DFT results

When CdZnSeTe (Pmm2, No. 25) (+1% biaxial strain in the (001) plane) is calculated with PET-MAD-S 1.6 (machine-learned potential) (remark: without LO-TO splitting), the ω_max(Γ) is 181 cm-1.
We ran r2SCAN+rVV10 on Zn2NCl (R3m) (-1% biaxial strain in the (0001) plane) and found that its computed band gap is 0.24 eV. Measurements on unstrained Zn2NCl (Pna21) find a band gap of 3.21 eV.
We ran PBE on K2SbNbO6 (P4/mmm, No. 123) and found that its formation energy from the elements is -2.03 eV/atom.
We ran PBE on AgAlTe2 (I-42d) (+1.6% biaxial strain in the (001) plane) and found that its computed band gap is 0.99 eV. Measurements on unstrained AgAlTe2 (I-42d) find a band gap of 2.27 eV.
We ran MACE-MPA-0+D3(BJ) (machine-learned potential) on WMoS4 (P-6m2, No. 187) (+1.5% biaxial strain in the (0001) plane) and found that its strain energy is 8.143 meV atom⁻¹ and its average in-plane normal stress (+ tensile, − compressive) is 4.703 GPa.
When AgCd2FeTe4 (Cm, No. 8) (+1% biaxial strain in the (001) plane) is calculated with PBE, the cell volume per atom is 33.2 A^3/atom.
When S (P3221, No. 154) (-0.75% biaxial strain in the (0001) plane) is calculated with PBEsol+D3, the harmonic average of the effective mass of holes over crystal directions is 1.326 m_e, the strain energy is 0.292 meV atom⁻¹ and the average in-plane normal stress (+ tensile, − compressive) is -0.275 GPa.
We ran PBEsol on a 2D form of NbSeI2 (-2.4% biaxial strain in its plane) and found that its conduction band minimum below the vacuum level is 4.76 eV.
We ran SevenNet-l3i5 (machine-learned potential) on Ti4PtSi3 (Pm, No. 6) (-1.5% uniaxial strain along [001]) and found that its cell volume per atom is 15.7 A^3/atom.
When MgTe (P63/mmc, No. 194) (at 2 GPa) is calculated with LDA, the computed band gap is 0.57 eV. In experiments on MgTe (phase not stated) at ambient pressure, the band gap is 3.49 eV.
When In4PAs3 (P-43m, No. 215) (+1.6% uniaxial strain along [111]) is calculated with r2SCAN, the strain energy is 2.158 meV atom⁻¹ and the applied uniaxial stress (σ > 0 for tension) is 1.578 GPa.
When HfZrO4 (P21, No. 4) (+3.6% biaxial strain in the (010) plane) is calculated with PBEsol, the maximum first-shell bond length around oxygen is 2.333 Å and the out-of-plane strain normal to (010) is -2.990 %.
When CaSrO4 (I422, No. 97) is calculated with r2SCAN (remark: without LO-TO splitting), the ω_max(Γ) is 876 cm-1.
When Fe5Co3Ni2 (P4/mmm, No. 123) is calculated with PBE (remark: doubtful: it includes the strain energy of another functional's geometry), the formation energy from the elements is 0.06 eV/atom.
When HfZr2AlN4 (Pmm2) is calculated with SevenNet-l3i5 (machine-learned potential), the cell volume per atom is 11.4 A^3/atom.
When MoP (P-6m2, No. 187) (+1.6% uniaxial strain along [0001]) is calculated with revPBE, the density of electronic states g(E) within roughly 0.2 eV on either side of the Fermi level is 0.373 states/eV per atom and the Fermi-surface average of v_F is 6.422 10⁵ m/s.
We ran PET-OMat-S (machine-learned potential) on cubic PbTiO3 (at 4 GPa) (remark: without LO-TO splitting) and found that its ω_max(Γ) is 483 cm-1. Experimentally, PbTiO3 (tetragonal perovskite, P4mm) at ambient pressure has a highest zone-centre phonon of 626.8 cm⁻¹ (ceramic, 300 K, unpolarised Raman).
We ran r2SCAN on Mg2C (Fm-3m) and found that its cell volume per atom is 13.2 A^3/atom.
When KH (Fm-3m) is calculated with HSE06, the computed direct gap E_g,dir is 4.522 eV.
We ran LDA on SiGe2 (P-3m1, No. 164) and found that its formation energy from the elements is 0.01 eV/atom.
When SnGe2Si2 (R3m, No. 160) (at 1 GPa) is calculated with r2SCAN, the cell volume per atom is 23.6 A^3/atom.
When Cd6S5Se (P3m1, No. 156) is calculated with PBEsol, the harmonic average of the effective mass of holes over crystal directions is 0.327 m_e, the G_Hill is 17.23 GPa, the aggregate Young's modulus Y (VRH) is 47.16 GPa, the elastic stiffness constant C11 is 84.90 GPa and the elastic stiffness constant C12 is 51.11 GPa.
When PdCu4Al4Sn (Cm, No. 8) (+1% biaxial strain in the (001) plane) is calculated with PBEsol, the cell volume per atom is 15.0 A^3/atom.
We ran PBEsol on YLuSi2O7 (C2, No. 5) and found that its harmonic average of the effective mass of holes over crystal directions is 2.598 m_e.
We ran HSE06 on KRb3Ni2O4 (Amm2, No. 38) and found that its computed band gap is 3.82 eV.
When AuZn2 (Fm-3m, No. 225) (on the lattice of AuAl2) is calculated with PBEsol, the avg. NN distance r_NN is 2.599 Å and the average of the 4 shortest interatomic distances from the Zn site is 2.599 Å.
We ran revPBE on VPd3Ni2SiGe2 (Pm) (+2.4% biaxial strain in the (001) plane, other dimensions held) and found that its net magnetization is 0.22 Bohr magnetons per atom.
We ran rev-vdW-DF2 on ScB5N6 (P3m1, No. 156) (remark: doubtful: the average over energy may be far from the value at the Fermi level itself, and can even change the other way) and found that its density of electronic states g(E) within roughly 0.4 eV on either side of the Fermi level is 0.105 states/eV per atom.
When K2WAgBr6 (Fm-3m, No. 225) is calculated with PET-OMat-S (machine-learned potential), the cell volume per atom is 32.3 A^3/atom.
When tetragonal La4Ni3O10 (-1.6% biaxial strain in the (001) plane) is calculated with PBEsol (remark: doubtful), the near-E_F spin polarization is -1.29 % and the largest local spin magnetic moment μ_spin is 0.100 μB.
When LaMnFeGe2 (I-4m2) (+4.5% uniaxial strain along [110], other dimensions held) is calculated with MACE-MPA-0 (machine-learned potential), the strain energy is 13.53 meV atom⁻¹ and the applied uniaxial stress (σ > 0 for tension) is 4.909 GPa.
We ran MACE-MPA-0 (machine-learned potential) on GeSi2N4 (Pm, No. 6) (+3% biaxial strain in the (001) plane) and found that its cell volume per atom is 11.7 A^3/atom.